How well do first-principles methods describe C7H7NO3 (P-1)?

Volume. Calculations give 8.74 Å³/atom with r²SCAN+rVV10. In the lab it is 9.29 Å³/atom (150 K, diffraction) and 9.92 Å³/atom (150 K, diffraction).